According to GW (G0W0@PBEsol), orthorhombic ordered W₀.₅Mo₀.₅Se₂ [Pmmn] (uniaxial strain ε = +1% along [010]) has a computed smallest direct gap of 1.390 eV. Experiment gives unstrained W0.5Mo0.5Se2 (alloy, P63/mmc) a smallest direct gap of 1.6 eV (80 K, reflectance).